Crystal	Symmetry	Case	Theory	Remark	Average volume per atom [Å^3/atom]	experiment
CaHOF	R3m	-	vdW-DF3-opt2	-	13.5	-
monoclinic Bi2Zn2Ca	C2/m	-	HSE06	-	27.7	-
orthorhombic ZnIrMg	Amm2	-	r²SCAN+SOC	-	14.6	-
zinc-blende cobalt mononitride	-	-	PET-OMAD-S (machine-learned potential)	-	9.2	-
delafossite AgAlO2	R-3m	at 3 GPa	LDA	-	10.5	AgAlO2 (P63/mmc) at ambient pressure: volume = 11.09 Å³/atom (diffraction)
CsBH4	F-43m	-	LDA	-	14.6	-
tetragonal Ga3Sc2La	P4/mmm	(001) plane strained biaxially by -1.6%	HSE06	-	20.9	-
monoclinic LuFCl2	C2/c	-	PBEsol	-	19.1	-
hexagonal Hf2YB6	P6/mmm	-	r²SCAN	-	10.5	-
VPt3	Pm-3m	+3% uniaxial strain along [001]	r²SCAN	-	15.0	unstrained VPt3 (Pm-3m): volume = 14.49 Å³/atom (diffraction)
rhombohedral InZnAsSe	R3m	-	r²SCAN-L	-	26.0	-
rhombohedral NiPt	R-3m	(11-20) plane strained biaxially by +0.5%	LDA	-	12.8	-
monoclinic Sn2Zn2P3As	C2	-	PBEsol	-	22.9	-
orthorhombic Al9Mo2Ti	Fmmm	-	PET-OMat-S (machine-learned potential)	-	15.3	-
Li2InAlSe4	I-4	-	r²SCAN	-	24.7	-
TaNb2W2Mo	Cmmm	-	r²SCAN	-	16.7	-
monoclinic ordered ZnTe0.5Se0.5	Cm	(001) plane strained biaxially by +2.4%	PBEsol	-	30.3	-
cubic Au (gold)	Fm-3m	+3% uniaxial deformation along [110]	MACE-MPA-0 (machine-learned potential)	-	18.1	unstrained Au (Fm-3m): volume = 16.88 Å³/atom (293 K, diffraction)
CaRhNiPb2	I-4m2	-	SevenNet-l3i5 (machine-learned potential)	doubtful: it relaxed to a cell whose proportions differ from the given one's by over 8%	23.0	-
ε-tantalum(III) nitride	P-62m	-	LDA	-	11.1	volume = 11.34 Å³/atom (diffraction)
monoclinic PbLaS2Cl	P2_1/m	-	HSE06	-	34.5	-
orthorhombic Al2In2N3As	Cmm2	at p = 3 GPa	PBEsol	-	15.0	-
ZnO	P42/mnm	-	PET-OMat-S (machine-learned potential)	-	13.0	ZnO (P63mc): volume = 11.90 Å³/atom (298 K, diffraction)
double perovskite NbLa2LiO6	-	-	r²SCAN	-	12.9	-
zinc-blende aluminium antimonide	-	(111) plane strained biaxially by +2%	PBEsol+SOC	-	30.2	unstrained AlSb (F-43m): volume = 28.86 Å³/atom (diffraction)
orthorhombic ordered Al0.625In0.375	Amm2	-	mBEEF	-	21.1	-
Y2TeSe	P4mm	-	optB88-vdW	-	27.0	-
tetragonal AgSbSn2	P4/mmm	-	PBEsol	-	23.7	-
GeSi2C3	Cm	+1% biaxial strain in the (001) plane	PET-OMat-S (machine-learned potential)	-	11.7	-
orthorhombic IrHfSi2	Pmn2_1	-	AM05	-	14.9	-
rhombohedral GaCdSbS	R3m	(11-20) plane strained biaxially by -2.4%	r²SCAN	-	26.4	-
YIn2Ga2N5	Imm2	-	PBEsol	-	14.2	-